First-principles data

CoAuSb4 [C2/m]
functional: rev-vdW-DF2
cell volume per atom: 22.8 Å3/atom

VTiO4 [Pnc2, orthorhombic]
functional: MACE-MPA-0 (machine-learned potential)
cell volume per atom: 10.5 Å3/atom

Ge11Sn [P3m1, trigonal]
functional: SevenNet-0 (machine-learned potential)
cell volume per atom: 24.8 Å3/atom

La2Mg3Cd5 [Amm2]
functional: DFT-r2SCAN
cell volume per atom: 25.9 Å3/atom

GaIr4Ti2Sr2 [C2/m, monoclinic]
functional: optB88-vdW
cell volume per atom: 21.5 Å3/atom

Ti2SrPbO6 [Fm-3m, cubic]
functional: PET-MAD-S 1.6+D3(BJ) (machine-learned potential)
cell volume per atom: 11.9 Å3/atom

PbCaSe2 [P4/mmm, tetragonal]
functional: PET-OMAD-S (machine-learned potential)
cell volume per atom: 27.1 Å3/atom

Se (selenium) [P3121, trigonal]
functional: DFT-r2SCAN
remark: doubtful: it relaxed to a cell whose proportions differ from the given one's by over 8%
cell volume per atom: 29.0 Å3/atom
expt.: volume = 26.10 Å³/atom (diffraction)

PbGe [F-43m]
functional: optB86b-vdW
cell volume per atom: 33.0 Å3/atom

ZrSi [Cmmm]
functional: PET-MAD-S 1.6 (machine-learned potential)
cell volume per atom: 18.4 Å3/atom
expt.: ZrSi (Cmcm): volume = 17.49 Å³/atom (diffraction)

β-germanium nitride [P63/m, hexagonal], (0001) in-plane biaxial strain of +1%
functional: MACE-MPA-0+D3(BJ) (machine-learned potential)
cell volume per atom: 12.6 Å3/atom

Al2Sc5P7 [C2/m, monoclinic]
functional: DFT-PBE
cell volume per atom: 18.2 Å3/atom

PbSiGe2 [P3m1, trigonal]
functional: DFT-PBEsol
cell volume per atom: 27.2 Å3/atom

Sn4GaCo3Ho2 [Cmc21, orthorhombic]
functional: DFT-PBE
cell volume per atom: 19.0 Å3/atom

K4RuIrO6 [C2]
functional: SevenNet-l3i5 (machine-learned potential)
cell volume per atom: 14.7 Å3/atom

PbSnS2 [Imma, orthorhombic]
functional: MACE-MPA-0 (machine-learned potential)
cell volume per atom: 26.2 Å3/atom